Simulation summary

| compound | space group | case | measured | functional | remark | result |
|---|---|---|---|---|---|---|
| Ga3Ge2 | P4/mbm | - | - | MACE-MPA-0 (machine-learned potential) | - | elastic constant C11 -14.79 GPa; elastic constant C12 121.0 GPa; elastic constant C13 43.78 GPa; elastic constant C33 41.44 GPa; elastic constant C44 6.10 GPa |
| AlSb | F-43m | - | shear modulus 31.9 GPa, Young's modulus 83 GPa (polycrystal, 298 K), C11 89.4 GPa (ZnS type, single crystal, adiabatic), C12 44.2 GPa (ZnS type, single crystal, adiabatic), C44 41.6 GPa (cubic ZnS structure) | DFT-PBE | - | shear modulus (Hill average) 29.95 GPa; Young's modulus (Hill average) 74.55 GPa; elastic constant C11 77.21 GPa; elastic constant C12 34.43 GPa; elastic constant C44 37.52 GPa |
| iron(III) vanadate | Cmcm | +2.25% shear deformation between [001] and [010] | unstrained FeVO4 (phase I, P-1): band gap 2.1 eV | RPBE | not the ground state; doubtful: the gap is so narrow that the bands may be crossed or inverted | calculated band gap 0.04 eV |
| AgAl3 | P4/mmm | under biaxial strain of -1% in the (001) plane | - | DFT-PBE | without LO-TO splitting | highest zone-center phonon 294 cm-1 |